{"compound": "ordered PbSn0.5Si0.5Sb2", "space_group": "I-4", "system": "under 1.5 GPa pressure", "method": "PET-MAD-S 1.6 (machine-learned potential)", "V/N [A^3/atom]": 27.3}
{"compound": "Nb2ZrSeTe5", "space_group": "P3m1", "system": "-2.4% biaxial strain in the (0001) plane", "method": "rev-vdW-DF2", "V/N [A^3/atom]": 26.0}
{"compound": "Pt2Ni3Ge4", "space_group": "P3m1", "method": "DFT-PBEsol", "V/N [A^3/atom]": 14.5}
{"compound": "CoNiAgCu", "space_group": "Pmm2", "system": "+0.5% [001] uniaxial strain", "method": "EAM (force field)", "V/N [A^3/atom]": 13.1}
{"compound": "C5H4N2O2", "space_group": "P21/m", "system": "-1% uniaxial strain along [010]", "method": "PET-OMAD-S+D3(BJ) (machine-learned potential)", "V/N [A^3/atom]": 9.3, "measured": "unstrained C5H4N2O2 (P21/m): volume = 10.17 Å³/atom (293 K, diffraction)"}
{"compound": "VW3N5", "space_group": "Cm", "method": "DFT-PBEsol", "V/N [A^3/atom]": 10.2}
{"compound": "Na2SnBrI3", "space_group": "I4mm", "system": "under 1.5 GPa pressure", "method": "DFT-HSE06", "V/N [A^3/atom]": 39.6}
{"compound": "Li2CuSbS4", "space_group": "Pc", "system": "(001) in-plane biaxial strain of +1%", "method": "DFT-r2SCAN", "V/N [A^3/atom]": 21.2}